tetragonal RuCo5Al4 (P4/mmm), P = 5 GPa by MN15-L -> computed band gap 0.00 eV
MnP-type iridium monosilicide (Pnma), +1% (001) biaxial strain by TM -> DOS within ~0.2 eV of EF 0.417 states/eV per atom, strain-induced change in total energy 2.867 meV atom⁻¹, avg. in-plane stress (+ = tension) 3.436 GPa
trigonal NbSi7C8 (P3m1) by GFN1-xTB (tight binding) -> DOS within ~0.4 eV of EF 0.228 states/eV per atom
monoclinic indium monotelluride (C2/m) by r2SCAN+D3(BJ) -> harmonic average of the effective mass of holes over crystal directions 0.343 m0 [observed: InTe (tetragonal, I4/mcm): hole mass = 0.26 m_e]
orthorhombic Pb6S2SeTe3 (Pmmm), +1.5% (001) biaxial strain by r2SCAN -> strain-induced change in total energy 3.927 meV atom⁻¹, avg. in-plane stress (+ = tension) 1.301 GPa
cubic HfSb (Fm-3m) by r2SCAN -> DOS within ~0.2 eV of EF 0.570 states/eV per atom, ⟨vF⟩ 7.047 10⁵ m/s, relative total energy (P63/mmc phase taken as zero) 133.6 meV atom⁻¹
CoRhPt4 (Cmmm) by TM -> ΔHf -0.06 eV/atom
tetragonal Cd2AlO4 (I4/mmm) by PBEsol -> DOS within ~0.2 eV of EF 0.924 states/eV per atom
trigonal RhC6N6H3 (P-31m), +2.4% (0001) biaxial strain by r2SCAN (remark: doubtful: the result may have an error that comes from the set-up or the analysis) -> conduction-band effective mass 2.14 m0
rhombohedral In2CF2 (R-3m) by r2SCAN+D3(BJ) -> cell volume per atom 14.1 Å^3/atom
Fe2CoNi9 (P4/mmm) by MACE-MPA-0 (machine-learned potential) -> lowest zone-center optical phonon frequency (negative if imaginary) 111.1 1/cm
FeCo7 (Fm-3m), -2% biaxial strain in the (001) plane by CHGNet 0.3.0 (machine-learned potential) -> cell volume per atom 10.7 Å^3/atom
Mg2Lu2O5 (P63/mmc) by SCAN -> conduction-band effective mass 0.40 m0
monoclinic Al3S4 (C2/m) by r2SCAN -> ΔHf -1.04 eV/atom
K4Au2PBi (Amm2) by PBEsol -> lowest zone-center optical phonon frequency (negative if imaginary) 33.95 1/cm
Na3SbO4 (P-43n) by MACE-MPA-0 (machine-learned potential) -> cell volume per atom 15.6 Å^3/atom [observed: Na3SbO4 (P2/c): volume = 12.21 Å³/atom (diffraction)]
orthorhombic ScGaO3 (Pmn21) by r2SCAN -> ΔHf -2.72 eV/atom
orthorhombic Co3Ni3Pd2 (Pmmm) by HSE12s -> computed band gap 0.00 eV
monoclinic RbLiH2Br2Cl2 (C2), ε_[010] = -1.2%, uniaxial by PBEsol -> computed band gap 4.64 eV
NaIn4I5 (R-3m) by HSE06 -> computed smallest valence-to-conduction band gap at the same k-point 2.066 eV
rhombohedral ZnGd3O (R-3m) by SevenNet-0 (machine-learned potential) -> polycrystalline shear modulus in the Voigt-Reuss-Hill approximation 37.34 GPa, Young's modulus E in the Hill approximation 98.33 GPa, highest Γ-point phonon frequency of the simulation cell 340.3 1/cm, Poisson's ratio (Voigt–Reuss–Hill average) 0.317, speed of sound (longitudinal, polycrystalline) 4.074 km/s, transverse wave speed cT in a polycrystalline solid 2.109 km/s
Ag2CuAl (P4/mmm), on the lattice of Ni2CuAl by r2SCAN -> bulk elastic modulus 456 GPa
cubic MgZr3N4 (Pm-3m) by HSE06 -> Poisson's ratio (Voigt–Reuss–Hill average) 0.217, speed of sound (longitudinal, polycrystalline) 8.743 km/s, transverse wave speed cT in a polycrystalline solid 5.254 km/s, Debye temperature from elastic wave velocities 765.8 K
orthorhombic C4H9NO3 (P212121) by MACE-MPA-0+D3(BJ) (machine-learned potential) -> cell volume per atom 8.4 Å^3/atom [observed: volume = 8.38 Å³/atom (100 K, diffraction)]
hexagonal YScCO (P63mc) by SevenNet-l3i5 (machine-learned potential) -> cell volume per atom 15.3 Å^3/atom
tetragonal SrCdCr2O8 (I-4m2) by PBEsol (remark: without LO-TO splitting) -> top zone-centre optical mode 935 1/cm
monoclinic Au2InPd7Sn2 (Cm), P = 5 GPa by r2SCAN -> computed band gap 0.00 eV
VNO2Cl6 (Cmmm) by r2SCAN+rVV10 -> computed smallest valence-to-conduction band gap at the same k-point 0.823 eV
monoclinic K3Tl3H4F2 (C2) by HSE12s (remark: doubtful: the gap is so narrow that the bands may be inverted) -> harmonic average of the effective mass of holes over crystal directions 0.279 m0
rhombohedral Sn2Mg3S4Se (R3m) by r2SCAN -> cell volume per atom 26.8 Å^3/atom
hexagonal CdAl2B6 (P6/mmm) by WC -> DOS within ~0.2 eV of EF 0.104 states/eV per atom
orthorhombic ScAgSe2 (P212121) by PBEsol -> cell volume per atom 21.3 Å^3/atom